First-principles data

When CoFeB$_{2}$ in I$\bar{4}$m2, no. 119 (-0.5% uniaxial strain along [100]) is calculated with DFT-PBEsol, the theoretical E$_{g}$ is 0.0 eV.
When CdInAlO4 in Imma (+4.5% biaxial strain in the (001) plane) is calculated with DFT-PBE, the conduction-band effective mass is 0.20 mₑ.
When Ge$_{2}$Ta$_{2}$O$_{7}$ in Fd$\bar{3}$m, no. 227 is calculated with MACE-MPA-0 (machine-learned potential), the minimum optical phonon frequency ω$_{min}$ at the Γ point (imaginary modes negative) is -310.0 cm^-1.
When a sheet of CoC$_{2}$N$_{2}$S$_{2}$ (+6% uniaxial strain in its plane, at right angles to a shortest lattice vector, other dimensions held) is calculated with MACE-MPA-0 (machine-learned potential), the strain-induced change in total energy is 30.78 meV per atom and the in-plane uniaxial stress (+ tensile, − compressive) is 6.119 N/m.
We ran DFT-PBEsol on SnTi$_{2}$Pb$_{3}$O$_{9}$ in P4mm, no. 99 and found that its mean atomic volume is 13 Å3/atom.
When InYN$_{2}$ in R$\bar{3}$m, no. 166 is calculated with HSE03, the theoretical E$_{g}$ is 2.6 eV.
We ran GW (G₀W₀@PBE) on rock-salt CsF and found that its theoretical minimum direct band gap is 8.543 eV.
When half-Heusler PtHfGe is calculated with PET-MAD-S 1.6 (machine-learned potential), the E$_{f}$ is -1.1 eV per atom.
We ran DFT-PBEsol on Sn$_{2}$Ni$_{3}$Pt$_{3}$ in P$\bar{4}$m2, no. 115 and found that its E$_{f}$ is -0.3 eV per atom.
We ran DFT-PBEsol on ordered Hf$_{0.5}$Ti$_{0.5}$O$_{2}$ in Pmc2$_{1}$, no. 26 (-0.75% biaxial strain in the (100) plane) (remark: without LO-TO splitting) and found that its highest phonon wavenumber at q = 0 (without LO–TO splitting) is 974 cm^-1.
When RbTaF3 in Pm-3m (on the lattice of RbVF3) is calculated with MACE-MPA-0 (machine-learned potential), the longitudinal sound speed in the polycrystalline material is 3.564 km s⁻¹, the S-wave velocity of the polycrystalline material is 2.123 km s⁻¹ and the elastic Debye temperature θ$_{D}$ is 280.2 K.
When B2 PdZr in Pm$\bar{3}$m, no. 221 is calculated with DFT-PBEsol (remark: doubtful: the cell is unstable against strain in DFT), the elastic tensor component C$_{11}$ is 143.8 GPa, the elastic tensor component C$_{12}$ is 159.3 GPa and the elastic tensor component C$_{44}$ is 37.38 GPa.
When ordered Mg$_{0.5}$Zn$_{0.5}$O in R$\bar{3}$m, no. 166 (+3% uniaxial strain along [0001]) is calculated with MACE-MPA-0 (machine-learned potential), the mean atomic volume is 10 Å3/atom.
We ran MS2 on HfTi3Si4 in Pm (-4.5% biaxial strain in the (001) plane) and found that its theoretical E$_{g}$ is 0.0 eV.
We ran DFT-PBEsol on TiZr$_{2}$SiO$_{8}$ in I$\bar{4}$, no. 82 (remark: doubtful: it includes the strain energy of another functional's geometry) and found that its E$_{f}$ is -3.3 eV per atom.
When Zn$_{2}$MgO$_{3}$ in Imm2, no. 44 (+2.4% uniaxial strain along [001]) is calculated with HSE06@PBE, the theoretical minimum direct band gap is 3.221 eV. In the lab, Zn2MgO3 (alloy, P63mc) shows a band gap of 3.99 eV (film, optical transmission).
We ran WC on ordered Mg$_{2}$Ge$_{0.5}$Si$_{0.5}$O$_{4}$ in P3m1, no. 156 and found that its hole eff. mass (directional harmonic avg.) is 3.690 mₑ.
When Mg3ZnF8 in Pmmm is calculated with DFT-PBE (remark: doubtful), the hole eff. mass (directional harmonic avg.) is 2.956 mₑ.
When ordered In$_{0.75}$Al$_{0.25}$N in Pm, no. 6 is calculated with DFT-r2SCAN, the conduction-band effective mass is 0.10 mₑ.
We ran DFT-r2SCAN on α-GeTe in R3m, no. 160 (at 1.5 GPa) and found that its mean atomic volume is 27 Å3/atom. In the lab, GeTe (Fm-3m) at ambient pressure shows a volume of 26.81 Å³/atom (diffraction).
When MgZnSn2O6 in R3 (+1.5% biaxial strain in the (0001) plane) is calculated with RPBE+D3, the hole eff. mass (directional harmonic avg.) is 2.052 mₑ.
When a sheet of NiFePBr is calculated with DFT (LDA), the D(E) averaged from about 0.2 eV below to about 0.2 eV above E$_{F}$ is 0.612 states/eV per atom.
When YScAlN3 in Imm2 is calculated with WC, the theoretical E$_{g}$ is 0.5 eV.
We ran DFT-PBEsol on In$_{2}$CO in P$\bar{6}$m2, no. 187 and found that its mass per unit volume is 6.973 g cm⁻³, its mean NN distance is 2.234 angstrom, its a-axis lattice constant is 3.870 angstrom, its c is 4.730 angstrom and its average In-site bond length (5 nearest neighbors) is 2.287 angstrom.
We ran DFT-PBE on AlBiO$_{3}$ in I4/mcm, no. 140 and found that its E$_{f}$ is -2.1 eV per atom.
When Al$_{5}$GaP$_{3}$Sb$_{3}$ in Cm, no. 8 (-1% uniaxial strain along [010]) is calculated with DFT (LDA), the a-axis lattice constant is 21.25 angstrom, the b lattice parameter is 4.042 angstrom, the c is 7.125 angstrom, the mass per unit volume is 3.816 g cm⁻³, the mean NN distance is 2.430 angstrom and the shortest center-to-vertex distance in the P coordination polyhedron is 2.354 angstrom.
We ran WC+SOC on RuS$_{2}$ in P4$_{2}$/mnm, no. 136 and found that its D(E) averaged from about 0.2 eV below to about 0.2 eV above E$_{F}$ is 0.367 states/eV per atom.
We ran DFT (LDA) on ordered ZrI$_{1.5}$Br$_{1.5}$ in Pm, no. 6 (at 1 GPa) and found that its mean atomic volume is 31 Å3/atom.
We ran DFT-PBEsol on Ga$_{2}$Zn$_{2}$CdO$_{6}$ in R3m, no. 160 and found that its mean atomic volume is 12 Å3/atom.
We ran HSE06@PBE on double perovskite YNaCs$_{2}$Cl$_{6}$ (on the lattice of Cs2NaLaCl6) and found that its theoretical E$_{g}$ is 6.6 eV.
We ran PET-OMat-S (machine-learned potential) on Co2Ni2Al3 in R-3m and found that its bulk modulus B$_{0}$ is 139 GPa.
We ran DFT-r2SCAN on NbTa$_{2}$VC$_{4}$ in Pmm2, no. 25 (-0.75% uniaxial strain along [100]) and found that its largest C–ligand distance in the first coordination shell is 2.247 angstrom and its average lateral strain is 0.174 %.